DFT results

Crystal  Symmetry  Theory  Average volume per atom [Å3/atom]  experiment
Ga3Al4  R-3m  r²SCAN  17  -
ZnGeAs2  P-4m2  r2SCAN+rVV10  22  ZnGeAs2 (I-42d): volume = 22.40 Å³/atom (diffraction)
Pt3Si2  R-3c  r²SCAN  15  -
SnY2O2S2  R-3m  r²SCAN  19  -
PbThN2  R-3m  r2SCAN+rVV10  18  -
SnNa4P6O18  P1  r2SCAN+rVV10  13  -
InS9  P-3  HSE06  30  -
Al4Co2Mn  R-3m  r²SCAN  13  -